{"formula": "MgZn4SSe4", "sg": "R3m", "xc": "PET-OMat-S (machine-learned potential)", "cell volume per atom [A^3/atom]": 24}
{"formula": "CdHg2Se3", "sg": "P3m1", "case": "neutral Hg vacancy (site 1 of 2), 24-atom cell", "xc": "PBE+D4", "remark": "doubtful: the moment doesn't fit the electron count, so bands are partly filled on this k-mesh", "total spin moment per cell [Bohr magnetons]": 0.696, "largest local spin magnetic moment μ_spin [Bohr magnetons]": 0.103}
{"formula": "SrHBr", "sg": "P4/nmm", "experimental value": "volume 21.99 Å³/atom (diffraction)", "xc": "DFT (PBE)", "cell volume per atom [A^3/atom]": 22}
{"formula": "ordered Al0.25Ga0.75Sb", "sg": "P-43m", "xc": "PBE+D3(BJ)", "computed bandgap [eV]": 0.3}
{"formula": "Ga2NAs(11-20)", "sg": "R3m", "case": "t_film = 7.2 Å", "xc": "DFT (PBEsol)", "computed minimum vertical band gap [eV]": 0.581}
{"formula": "Sc3Al2N5", "sg": "R-3m", "case": "neutral Al vacancy, 40-atom cell", "xc": "DFT (PBE)", "mean radial shift ⟨Δr⟩ of the defect's first neighbours (negative if inward) [Å]": 0.116, "maximum atomic displacement in the host lattice [Å]": 0.120}
{"formula": "L12 Ag3In(111)", "case": "t_film = 7.3 Å", "xc": "r²SCAN+SOC", "remark": "doubtful", "electronic density of states near the Fermi level (within about 0.2 eV) [states/eV per atom]": 0.407}
{"formula": "ordered PtS0.4Se1.6", "sg": "P1", "case": "Bi_{Pt} defect (site 1 of 5), 1 out of 10", "xc": "rVV10", "a-axis length [Å]": 3.809, "lattice constant b [Å]": 5.232, "lattice parameter c [Å]": 16.63, "average distance from the dopant site to its 6 nearest neighbors [Å]": 2.851, "atomic volume change ΔΩ/Ω0 [%]": 3.169}